Simulation summary

According to r2SCAN+D3(BJ), C2N2Te3 [Pnma] (+2.4% biaxial strain in the (100) plane) has a cell volume per atom of 26.3 Å³/atom.

At the DFT (PBEsol) level, Pb4Sn2STe5 [P3m1] shows an E_form of -0.36 eV atom⁻¹.

According to DFT (PBEsol), Mn3Fe3PdNi [C2/m] has a D(E) averaged from about 0.4 eV below to about 0.4 eV above E_F of 1.104 states/eV per atom, a spin polarisation near the Fermi level of 15.36 % and a largest on-site spin moment of 2.872 μB.

According to Vashishta (force field), 4H-SiC [P63mc] (+1.2% shear strain between [1-100] and [0001]) has a strain energy of 0.597 meV atom⁻¹ and a tangential stress of 1.504 GPa.

According to r2SCAN meta-GGA, ordered AlAs0.75Sb0.25 [R3m] (-1% uniaxial strain along [0001]) has an orientationally averaged effective hole mass (harmonic average) of 0.280 m_0, a strain energy of 0.990 meV atom⁻¹ and a uniaxial normal stress (compression negative) of -1.292 GPa.

According to SevenNet-l3i5 (machine-learned potential), Co3Cu7 [Cm] has a B_0 of 197 GPa.

At the rev-vdW-DF2 level, Li2TeCl6 [P-31m] (+4.5% uniaxial strain along [1-100]) shows a cell volume per atom of 24.0 Å³/atom.

At the HSE06+D3 level, PdN2F14 [I4/m] shows a cell volume per atom of 13.0 Å³/atom.

According to AM05, rock-salt HfC [Fm-3m] has a D(E) averaged from about 0.2 eV below to about 0.2 eV above E_F of 0.143 states/eV per atom, a Hill shear modulus of 196.2 GPa, a VRH-averaged elastic modulus E of 468.6 GPa, a C11 of 555.1 GPa, a C12 of 105.4 GPa and a C44 of 179.1 GPa. In experiments on HfC (Fm-3m), the shear modulus is 193 GPa (polycrystal, 298 K, C/Hf 0.967, adjusted to zero porosity), the Young's modulus is 425 GPa (face-centered cubic), the C11 is 500 GPa, the C12 is 114 GPa (B1 NaCl, 298 K) and the C44 is 180 GPa.

At the WC level, Ba5P2OSe [P4/mmm] shows a cell volume per atom of 32.9 Å³/atom.

According to r2SCAN meta-GGA, IrCu6 [R-3m] (-1% uniaxial strain along [0001]) has a D(E) averaged from about 0.2 eV below to about 0.2 eV above E_F of 0.383 states/eV per atom, a strain energy of 1.238 meV atom⁻¹ and a uniaxial normal stress (compression negative) of -3.028 GPa.

According to DFT (PBEsol), AgCuIn2S4 [C2] has a relative energy vs. I-42m ordering of 0.381 meV atom⁻¹.

At the WC level, Mn2RuGa [P4/mmm] (remark: not the ground state) shows an atomic orbital magnetic moment (most magnetic element) of 0.034 μB.

According to SevenNet-l3i5 (machine-learned potential), ordered Mo1.5W1.5Sn [R-3] has a Hill shear modulus of 60.56 GPa, a VRH-averaged elastic modulus E of 165.3 GPa, a C11 of 279.9 GPa, a C12 of 155.9 GPa, a C13 of 174.7 GPa and a C33 of 262.8 GPa.

According to HSE06+D3(BJ), ordered HfS0.2SeTe0.8 [P3m1] (remark: doubtful: it includes the strain energy of another functional's geometry) has an E_form of -1.32 eV atom⁻¹.

At the DFT (PBEsol) level, RhCo4 [I4/m] shows a magnetic moment of 1.49 μ_B/atom.

At the DFT (PBEsol) level, WPtNi2Al4 [R3m] shows an E_form of -0.45 eV atom⁻¹.

According to SOGGA11-X, AgAuSiSSe2 [P21] (remark: doubtful: the result may owe much to the strain of another method's geometry) has an absorption edge at α = 10 μm⁻¹ of 5.050 eV, a reflectivity at 589 nm of 14.65 %, an index of refraction at 589 nm of 2.240, an index of refraction at 193 nm of 3.193 and an extinction coefficient at 193 nm of 0.969.

At the DFT-LDA level, NbAgCu4 [F-43m] shows a lowest ω_opt(Γ) (< 0 if imaginary) of 117.5 cm-1.

According to DFT (PBEsol), ordered K0.5Rb0.5CdIrCl6 [C2] (remark: doubtful) has an orientationally averaged effective hole mass (harmonic average) of 2.753 m_0.

At the vdW-DF3-opt1 level, RbAlAsH [P63mc] shows a C33 of 53.02 GPa, a C44 of 24.33 GPa, an isotropic Poisson ratio (VRH) of 0.233, a polycrystalline longitudinal sound velocity of 4.489 km/s, an isotropic aggregate V_S of 2.649 km/s and a θ_D from the mean sound velocity of 308.1 K.

At the PBEsol+SOC level, FeAu [R-3m] (spins ferromagnetic) shows a magnetic moment of 1.42 μ_B/atom.

According to DFT (PBEsol), PtCoNi4 [Pmmm] has a calculated bandgap of 0.00 eV.

At the PET-OMat-S (machine-learned potential) level, CrCo2PdN [P4/mmm] shows a B_0 of 170 GPa.

At the MACE-MPA-0 (machine-learned potential) level, IrCo2CuAl4 [R-3m] shows an E_form of -0.58 eV atom⁻¹.

According to DFT (PBEsol), Ti4FeCu3 [P4/mmm] has a D(E) averaged from about 0.2 eV below to about 0.2 eV above E_F of 1.129 states/eV per atom, a spin polarisation near the Fermi level of 9.82 %, a Hill shear modulus of 38.21 GPa, a VRH-averaged elastic modulus E of 106.0 GPa, a C11 of 192.4 GPa and a C12 of 126.8 GPa.

According to SCAN, CsKS [Pnma] (on the lattice of RbKS) (remark: doubtful) has an orientationally averaged effective hole mass (harmonic average) of 1.581 m_0.

According to HSE06 hybrid DFT, Zr6CAs [R-3] has a D(E) averaged from about 0.2 eV below to about 0.2 eV above E_F of 0.304 states/eV per atom, a Hill shear modulus of 40.39 GPa, a VRH-averaged elastic modulus E of 108.4 GPa, a C11 of 181.1 GPa, a C12 of 83.53 GPa and a C13 of 75.29 GPa.

According to HSE06 hybrid DFT, YIrAgAl5 [C2/m] has a cell volume per atom of 18.2 Å³/atom.

According to r2SCAN meta-GGA, Cs2Sn2STe2 [C2/m] has a cell volume per atom of 41.7 Å³/atom.

According to HSE06 hybrid DFT, YTiPd6 [Pmm2] (on the lattice of YTiAu6) has a calculated bandgap of 0.00 eV.

According to DFT (PBEsol), V3MoC4 [I4/mmm] has a D(E) averaged from about 0.4 eV below to about 0.4 eV above E_F of 0.561 states/eV per atom, a highest Γ-point phonon frequency of the simulation cell of 721.6 cm-1 and a relative energy vs. P4/mmm ordering of -7.109 meV atom⁻¹.